{"compound": "GaGeS₂", "space_group": "P3̄m1", "method": "HSE06", "calculated lowest direct bandgap [eV]": 1.13, "calculated SOC-corrected band gap [eV]": 0.74}
{"compound": "γ-In₂Se₃", "observed": "band gap 1.81 eV (γ)", "method": "HSE06", "calculated lowest direct bandgap [eV]": 1.95, "calculated SOC-corrected band gap [eV]": 1.86}
{"compound": "Ca₂Mg₂As₂Se", "space_group": "R3̄m", "method": "HSE06", "calculated lowest direct bandgap [eV]": 2.91, "calculated SOC-corrected band gap [eV]": 2.06}
{"compound": "Ca2V2O7", "space_group": "P-1", "observed": "band gap 2.67 eV (powder, UV-visible absorption edge)", "method": "HSE06", "calculated lowest direct bandgap [eV]": 4.59}
{"compound": "Sr₄GeP₄", "space_group": "P4̄3n", "method": "HSE06", "calculated lowest direct bandgap [eV]": 1.76, "calculated SOC-corrected band gap [eV]": 1.73}
{"compound": "AgCuMg4In2S8", "space_group": "Pm", "method": "HSE06", "calculated lowest direct bandgap [eV]": 2.54, "calculated SOC-corrected band gap [eV]": 2.53}
{"compound": "TiGeF₆", "space_group": "P1", "method": "HSE06", "calculated lowest direct bandgap [eV]": 4.88, "calculated SOC-corrected band gap [eV]": 4.85}
{"compound": "Cs₈Zr₄Ti₆Ge₆O₃₅Te", "space_group": "P1", "method": "HSE06", "calculated lowest direct bandgap [eV]": 3.41}
{"compound": "PtMo₂O₈", "space_group": "P2₁3", "method": "HSE06", "calculated lowest direct bandgap [eV]": 3.40, "ρ [g/cm^3]": 4.89, "decomposition energy (negative if stable) [meV/atom]": 44}
{"compound": "TlCoO₂(OH)₂", "space_group": "Cm", "method": "HSE06", "calculated lowest direct bandgap [eV]": 2.58}
{"compound": "NiHfO₃", "space_group": "R3c", "method": "HSE06", "calculated lowest direct bandgap [eV]": 5.29, "ρ [g/cm^3]": 8.44, "decomposition energy (negative if stable) [meV/atom]": 48}
{"compound": "La₄Ga₂O₉", "space_group": "P2₁/c", "method": "HSE06", "calculated lowest direct bandgap [eV]": 5.33, "calculated SOC-corrected band gap [eV]": 5.32}
{"compound": "CsBa3(CN2)(N3)F4", "space_group": "P21212", "method": "HSE06", "calculated lowest direct bandgap [eV]": 4.19}
{"compound": "thorite (ThSiO₄)", "method": "HSE06", "calculated lowest direct bandgap [eV]": 7.00}
{"compound": "Zn₅OS₄", "space_group": "I4̄", "method": "HSE06", "calculated lowest direct bandgap [eV]": 2.47}
{"compound": "K₂HgSiO₄", "space_group": "I4̄", "method": "HSE06", "calculated lowest direct bandgap [eV]": 3.83, "calculated SOC-corrected band gap [eV]": 3.23}
{"compound": "MoTeSe", "space_group": "P63mc", "method": "HSE06", "calculated lowest direct bandgap [eV]": 1.63, "calculated SOC-corrected band gap [eV]": 1.12}
{"compound": "CaSnTeO₆", "space_group": "P312", "method": "r2SCAN", "calculated lowest direct bandgap [eV]": 3.75}
{"compound": "NaAgNi₂V₂O₈", "space_group": "P2₁/m", "method": "HSE06", "calculated lowest direct bandgap [eV]": 3.70, "calculated SOC-corrected band gap [eV]": 3.63}
{"compound": "LiZnBeAlS₄", "space_group": "Pc", "method": "r2SCAN", "calculated lowest direct bandgap [eV]": 3.94}
{"compound": "BiAl(BO₃)₂", "space_group": "R3̄", "method": "HSE06", "calculated lowest direct bandgap [eV]": 5.83}
{"compound": "CdGaSbTe", "space_group": "R3m", "method": "HSE06", "calculated lowest direct bandgap [eV]": 0.69, "calculated SOC-corrected band gap [eV]": 0.42}
{"compound": "KLiTh₂O₅", "space_group": "I4/mcm", "method": "r2SCAN", "calculated lowest direct bandgap [eV]": 3.74}
{"compound": "Ga₂Mo₃O₁₂", "space_group": "Pbcn", "method": "HSE06", "calculated lowest direct bandgap [eV]": 5.51, "calculated SOC-corrected band gap [eV]": 5.42, "ρ [g/cm^3]": 3.73, "decomposition energy (negative if stable) [meV/atom]": -37}